DFT results

## chalcopyrite MgSiP2 [I-42d]
PBEsol results
calculated bandgap: 1.15 eV
measured: band gap = 2.03 eV (chalcopyrite, 298 K, pseudodirect, E perpendicular to c, photoconductivity)

## (010) monoclinic SrSO₃ surface [P2₁/m], 10.5 Å film
HSE06@PBE results
calculated bandgap: 5.45 eV

## (101̄0) GaN surface, 5.6 Å film
PBE0@PBE results
calculated bandgap: 3.64 eV
measured: bulk GaN (wurtzite, P63mc): band gap = 3.51 eV (2 K)

## (112̄0) L11 NiCu surface, 6.2 Å film
optB88-vdW results
calculated bandgap: 0.00 eV

## tetragonal Cu₂Ga₂SeS₃ [I4/mmm]
PBE results
calculated bandgap: 0.00 eV
measured: CuGaS1.5Se0.5 (alloy, I-42d): optical gap = 2.14 eV (temperature not clearly stated, probably 77 K, absorption)

## monoclinic AlGa₃O₆ [Cm]
PBE+D3(BJ) results
calculated bandgap: 2.68 eV
measured: Al0.5Ga1.5O3 (alloy, monoclinic beta, C2/m): band gap = 5.15 eV (film, XPS energy loss onset)

## rhombohedral Pb₃Si₅ [R3m]
PBE results
calculated bandgap: 0.00 eV

## rhombohedral ScGaAl₂O₆ [R3]
r2SCAN results
calculated bandgap: 5.36 eV